First-principles data

PBE run on Ge2 Pd1 Ru1 in #4 finished: calculated electronic band gap = 0.00 eV
LDA run on KI3 in I4/mmm (remark: doubtful: it relaxed to a cell whose proportions differ from the given one's by over 8%) finished: calculated electronic band gap = 0.00 eV
HSE06 run on Fe2 La1 O6 Sr1 in #155 finished: calculated electronic band gap = 0.00 eV
HSE06@PBE run on Cd1 Se4 Zn3 in #156 finished: calculated electronic band gap = 1.66 eV; vs measured: Cd1 Se4 Zn3 (alloy, F-43m): band gap = 2.46 eV (film, 15 K, photoluminescence)
GW (G₀W₀@PBE) run on Bi1 Nb1 O6 Rb2 in #225 finished: calculated electronic band gap = 1.12 eV
HSE06 run on Ga2AlBN4 in Cm, at 4.5 GPa finished: calculated electronic band gap = 3.03 eV
LDA run on Se7 Te1 Zn8 in #160 finished: calculated electronic band gap = 0.43 eV
r2SCAN run on Na2 O3 Te1 in #28, +1.5% strain along [100], no Poisson relaxation finished: calculated electronic band gap = 2.88 eV
r2SCAN run on Al4 In2 N3 Sb3 in #156 finished: calculated electronic band gap = 0.00 eV
WC run on Ge3TiO8 in C2/m, on the lattice of Ge3SiO8 finished: calculated electronic band gap = 1.95 eV
HSE06@PBE run on Ga1 K3 Se3 in #14, under biaxial strain of -1.5% in the (010) plane finished: calculated electronic band gap = 2.94 eV
PBE+D3(BJ) run on TiSnS4 in P3m1 finished: calculated electronic band gap = 0.39 eV